[PBEsol] SnGeSTe (R3m), (11-20) surface, 8.3 Å film: electron affinity χ = 4.1 eV
[LDA] RhRu2 (P-3m1), (10-11) surface, 11.0 Å film: work function φ = 4.7 eV
[r²SCAN] niobium(IV) selenide (NbSe2) (#194), two-dimensional structure, number of layers: 2: electronic density of states near the Fermi level (within about 0.2 eV) = 0.871 states/eV per atom
[PBE+D3(BJ)] Au1 Cu1 Sn2 (#156), neutral Cu on the Sn site (site 4 of 6), 36-site supercell, all Δμ = 0 relative to the elemental phases (remark: doubtful: it includes the strain energy of another functional's geometry): defect formation energy = 1.4 eV
[PBE] As1 Cu1 Si1 Zr1 (100) (#129), 7.3 Å thin film: work function φ = 4.5 eV
[PBEsol] tungsten silicide (WSi2) (#71), In substituting for Si, doped at 1 in 18, biaxially strained by -0.5% in the (100) plane: lattice parameter a = 3.186 Å, lattice constant b = 3.255 Å, unit cell dimension c = 7.775 Å, mean distance between the dopant and its 10 nearest neighbours = 2.674 Å, ΔV/V (per-atom volumes) = 1.296 %
[PBEsol] scandium orthoaluminate (ScAlO3) (#12) (remark: doubtful): reciprocal of the direction-averaged inverse hole effective mass = 2.181 m₀
[r²SCAN] nickel hexathiohypodiphosphate (NiPS3) (#12) (remark: not the ground state): maximum local spin moment = 1.402 μ_B [experiment: ordered moment 1.05 μB (for Ni, by neutron diffraction)]
[SevenNet-l3i5 (machine-learned potential)] Cu2 Pd2 Si2 Zr3 (#38): ΔE_f = -0.7 eV atom⁻¹
[PET-MAD-S 1.6 (machine-learned potential)] Au2 Li7 N3 (#166): V/N = 12 Å3/atom
[PBEsol] hcp cobalt metal (0001), 9.9 Å thin film: avg. NN distance r_NN = 2.404 Å, height difference between the highest and lowest nuclei in the film = 7.848 Å, shortest nearest-neighbor distance = 2.393 Å
[PBE+D3(BJ)] ilmenite potassium metaantimonate (11-20), 5.5 Å thin film: E_vac − E_VBM = 5.9 eV
[PBE] wurtzite cadmium monosulfide (#186), Au substituting for Cd, doped at 1 in 18, biaxially strained by -0.8% in the (0001) plane (remark: doubtful): net μ_spin per cell = 0.926 μ_B
[PBE] chalcopyrite AgInS2 (I-42d), (110) surface, 4.2 Å film: E_vac − E_VBM = 6.1 eV
[r²SCAN] ordered W0.75Mo0.25O3 (#75), vanadium substituting for W (site 1 of 3), 1/6 substitution: substitution energy = 2.1 eV
[PBE] ordered Si0.5Ge0.5 (#156), In substituting for Si (site 4 of 6), 1/18 substitution: calculated HOMO-LUMO gap = 0.000 eV
[PBEsol] ordered In0.75Al0.25P (010) (#8), 10.3 Å thin film (remark: doubtful: it includes the strain energy of another functional's geometry): E_surf = 0.7 J/m^2
[PBEsol] LiF (Fm-3m), (110) surface, 15.6 Å film: calculated smallest valence-to-conduction band gap at the same k-point = 6.233 eV [experiment: bulk LiF (NaCl structure, Fm-3m): band gap 13.6 eV]
[PBEsol] magnesium germanium nitride (MgGeN2) (#156), neutral N vacancy (next to 1 Ge and 3 Mg), 36-site supercell, all Δμ = 0 relative to the elemental phases: defect formation energy = 1.7 eV
[optB86b-vdW] N3 Nb1 Ti2 (001) (#139), 19.4 Å thin film: work function φ = 3.5 eV
[PBE] CuAu-ordered Ga0.5Al0.5As: lattice parameter a = 4.071 Å, unit cell dimension c = 5.742 Å
[PBE] Nb1 O4 Ti1 (010) (#65), 6.8 Å thin film (remark: doubtful: it includes the strain energy of another functional's geometry): E_surf = 0.6 J/m^2
[PBEsol] Co1 Cu1 (11-20) (#187), 7.4 Å thin film: magnetic moment = 0.8 μB per atom
[HSE06@PBE] zinc-blende magnesium selenide (110), 10.5 Å thin film: E_vac − E_VBM = 6.9 eV